DFT results

compound  space group  case  theory  remark  result  observed
SrLaAg₂Ga₂  P3̄m1  uniaxial [112̄0] strain of +1.2%  PET-OMAD-S (machine-learned potential)  -  lowest optical phonon at the zone centre (negative if imaginary) 70.15 cm⁻¹  -
Nb₅Ga  P2/m  uniaxial [100] strain of +1.5%  PBEsol  doubtful: it relaxed to a cell whose proportions differ from the given one's by over 8%  volume 17.1 Å³/atom  -
MoTlOCl₄  C2  ε_biax = -1.5% in the (100) plane  rVV10  -  lowest optical phonon at the zone centre (negative if imaginary) 36.47 cm⁻¹  -
K4H2ClBr  P2/m  -  PBEsol  doubtful  hole mass (harmonic mean over directions) 3.122 m_e  -
Mg₂HgZnTe₄  Pmm2  ε_biax = +0.8% in the (100) plane  r2SCAN+D3(BJ)  without LO-TO splitting  highest zone-center phonon 266 cm-1  -
TiV2Co6Sn3  Immm  -  PBEsol  without LO-TO splitting  highest zone-center phonon 269 cm-1  -
Ga3AlN4  R3m  -  HSEsol+SOC  -  computed smallest direct gap 3.543 eV  Ga3AlN4 (alloy, P63mc): band gap = 3.95 eV (film, 106 nm, 300 K, spectroscopic ellipsometry)
FeCN2  R-3m  -  WC  -  magnetic moment 0.00 μB/atom  -
AgPbIrH₆  P3m1  -  r2SCAN  -  lowest optical phonon at the zone centre (negative if imaginary) -215.9 cm⁻¹; mean electronic relative permittivity 6.713; long-wavelength refractive index (mean over directions) 2.591; birefringence (extraordinary less ordinary index) -0.348  -
YCoH₆  R3̄m  -  PBEsol  without LO-TO splitting  highest zone-center phonon 2003 cm-1  -
VPtTe₄  P3̄m1  -  r2SCAN+SOC  -  density of states within about 0.2 eV of the Fermi level 0.622 states/eV per atom; largest spin moment on one atom 2.024 μB; largest orbital moment on one atom, in size 0.086 μB  -
NbO  Pm-3m  +1% uniaxial strain along [111], other dimensions held  HSE06  -  density of states within about 0.2 eV of the Fermi level 0.232 states/eV per atom; energy relative to the unstrained cell 1.655 meV/atom; uniaxial stress, positive in tension 4.413 GPa  -
SrCu₂P₄  I4/mmm  -  PBEsol  -  elastic constant C33 110.0 GPa; elastic constant C44 23.56 GPa; Poisson's ratio (Hill average) 0.376; longitudinal speed of sound in a polycrystal 5.251 km/s; transverse speed of sound in a polycrystal 2.340 km/s; elastic Debye temperature 299.7 K  -
KAlSi  P6̄m2  -  PET-MAD-S 1.6 (machine-learned potential)  -  elastic constant C44 15.95 GPa; Poisson's ratio (Hill average) 0.209; longitudinal speed of sound in a polycrystal 6.318 km/s; transverse speed of sound in a polycrystal 3.832 km/s; elastic Debye temperature 415.5 K  -
Ga₆AlSb₇  R3m  -  LDA  -  volume 27.9 Å³/atom  -
LiFeHf₂O₆  R3  constrained to the LiFeTi₂O₆ lattice  PBEsol  -  computed band gap 0.62 eV  -